DFT results

Q: What does r²SCAN give for S (sulfur) in P3<sub>1</sub>21, no. 152?
A: The volume is 27.4 Å³ per atom.
In experiments on S (Fddd), the volume is 25.52 Å³/atom (diffraction).

Q: What does PET-OMat-S (machine-learned potential) give for Pb<sub>4</sub>CdS<sub>4</sub>Se in Cm, no. 8?
A: The volume is 26.4 Å³ per atom.